formula  symmetry  case  theory  remark  work function φ [eV]  experiment
(11-20)-oriented A7 antimony surface  -  8.7 Å thick layer  DFT (PBEsol)  -  4.31  Sb (rhombohedral, R-3m): work function = 4.6 eV
(100)-oriented Sc3Pb surface  I4/mmm, no. 139  6.5 Å thick layer  BLYP  -  2.51  -
(111)-oriented Cu3Au-type PtCu3 surface  -  4.3 Å thick layer  DFT (PBE)  -  5.05  -
dinickel germanide (Ni2Ge)  P63/mmc, no. 194  (10-10) slab, 3.4 Å thick layer  DFT (PBEsol)  -  4.64  -
1T-TiTe2  P-3m1  sheet, 3 layers  DFT-LDA  -  5.04  TiTe2 (1T-CdI2 type, P-3m1): work function = 5.5 eV ((001) face, very-low-energy electron diffraction)
WMoSi4  -  (100) film, film thickness ca. 8 Å, Miller indices {001} in the underlying tetragonal lattice, Ge substitution at the outermost Si positions  optB86b-vdW  -  4.60  -
Rh  Fm-3m  (001) surface, 17.2 Å film  DFT (PBE)  -  5.08  Rh (Fm-3m): work function = 4.81 eV (Richardson plot value with fitted A, thermionic emission)
ZrSn2S6  -  substitutional In on the Sn site in a sheet, 1 out of 6  DFT (PBEsol)  -  6.72  -
TaWMo  P3m1  (11-20) surface, 11.3 Å film  DFT (PBEsol)  -  4.73  -
(100)-oriented Ag3Sn surface  Pmmn, no. 59  4.8 Å thick layer  DFT (PBEsol)  -  4.44  -
TaMo  -  (010) film, ~14 Å thick ({110} of the parent cubic lattice), outermost Ta replaced by W  BLYP  -  4.24  -
indium(III) antimonide (InSb)  -  (100) film, ~12 Å thick  r2SCAN meta-GGA  -  4.47  -
W2SnMoS6Se2  -  sheet  DFT (PBE)  doubtful  5.56  -
Co2NiSi6  I4/mmm  (100) surface, 3.8 Å film  DFT (PBE)  -  4.71  -
(110)-oriented CoNiSi2 surface  Pmm2, no. 25  8.6 Å thick layer  r2SCAN meta-GGA  doubtful  4.95  -
(110)-oriented RuCoZnGe surface  F-43m, no. 216  8.2 Å thick layer  DFT (PBEsol)  -  4.85  -
MoSn2S6  R-3, no. 148  sheet, N = 2 layers  rev-vdW-DF2  doubtful: the cells may differ in a second way, such as a distortion that only some of them made, so their differences needn't come from the stated change  6.04  -
(010)-oriented WMoGeSi3 surface  Amm2, no. 38  4.6 Å thick layer  DFT (PBEsol)  -  4.48  -
CoSi2  -  (111) film, about 12 Å thick, with V for the outermost Si  revPBE  -  3.17  -
CoC2N2S2  C2/m, no. 12  sheet, N = 3 layers  rVV10  -  4.95  -
MnP-type PdSi  Pnma  (001) surface, 15.2 Å film  DFT-LDA  -  4.86  -
(100)-oriented CoNiSi4 surface  C2/m, no. 12  12.3 Å thick layer  DFT-LDA  -  5.03  -
LiAg2  -  (001) film, thickness ≈ 14 Å, indexed as {0001} in the underlying hexagonal cell  DFT (PBEsol)  -  4.06  -
ZrSnSe4  P2/m, no. 10  sheet, 1L  DFT-LDA  -  5.96  -